First-principles data

crystal & symmetry & case & experiment & functional & average volume per atom [Å³/atom] \\
\hline
KInTe$_{2}$ & I4/mcm & - & volume = 33.78 Å³/atom (296 K, diffraction) & PBE & 36.2 \\
Li$_{4}$SrSe$_{2}$I$_{2}$ & P4/mmm & -1% uniaxial strain along [110] & - & RPBE & 30.6 \\
rock-salt ZnTe & Fm-3m & - & ZnTe (F-43m): volume = 28.22 Å³/atom (diffraction) & LDA & 22.1 \\
MgCdPb2O6 & R3 & - & - & PBE & 13.5 \\
Si7C & P-43m & +1.6% biaxial strain in the (111) plane & - & Tersoff (force field) & 17.3 \\
K$_{5}$AgS$_{3}$ & P$\bar{6}$2m & - & - & LDA & 29.6 \\
ideal beta-cristobalite germanium dioxide & Fd$\bar{3}$m & - & GeO2 (P42/mnm): volume = 9.20 Å³/atom (diffraction) & PBEsol & 20.9 \\
BaNaAgSnSe$_{4}$ & C2 & at 2 GPa & - & PBE & 28.2 \\
Ga$_{2}$AlP$_{2}$As & P3m1 & - & - & PET-OMat-S (machine-learned potential) & 21.8 \\
Na$_{3}$LiBr$_{4}$ & P$\bar{4}$3m & - & - & r²SCAN & 31.9 \\
Pt$_{3}$NiAl$_{4}$ & R3 & - & - & PBEsol & 13.9 \\
PdNiGeSi & Pmn2$_{1}$ & +3% biaxial strain in the (001) plane & - & PET-OMAD-S (machine-learned potential) & 14.2 \\
WO$_{3}$ (tungsten trioxide) & Cmcm & - & WO3 (P21/c): volume = 13.24 Å³/atom (diffraction) & r²SCAN & 14.0 \\
CuGaF$_{2}$Cl$_{2}$ & P4mm & - & - & LDA & 14.5 \\
V$_{2}$CN & P4/mmm & - & - & PBE+D2 & 8.8 \\
GaZnInO$_{4}$ & R3m & - & - & SevenNet-0 (machine-learned potential) & 12.2 \\